Computed values

According to LDA, A15 Nb₃Ir has a volume of 16.6 Å³/atom. Experiment gives Nb3Ir (Pm-3n) a volume of 16.89 Å³/atom (diffraction).
According to PBE, BaSrMoWO₆ [P4mm] (1/1 SL) (remark: doubtful: it includes the strain energy of another functional's geometry) has a formation energy of -2.36 eV/atom.
At the PBEsol level, Mg₂CdAsP [P-4m2] (2/2 SL) shows a density of 4.360 g/cm³, a mean distance to the nearest neighbour of 2.643 Å, a lattice constant a of 3.836 Å, a lattice constant c of 13.81 Å, a mean distance from As to its 7 nearest neighbours of 2.742 Å and a mean distance from P to its 7 nearest neighbours of 2.703 Å.
At the PET-OMat-S (machine-learned potential) level, ordered Ta₀.₅Nb₀.₅Ga₃ [Cmmm] (1/1 SL) shows a volume of 16.1 Å³/atom.
At the PBE level, CuIr [P4/nmm] (2/2 SL) shows an elastic Debye temperature of 355.0 K.
At the BLYP level, Zn₂AlInP₂S₂ [R3m] (2/2 SL) shows a mean electron effective mass of 0.13 m_e.
At the PBEsol level, Ru₄Zn₂SnGe [P4/mmm] (1/1 SL) shows a density of states within about 0.4 eV of the Fermi level of 0.917 states/eV per atom.
At the PBEsol level, HfBiZn [Pmmn] (2 + 2 superlattice) shows a volume of 23.0 Å³/atom.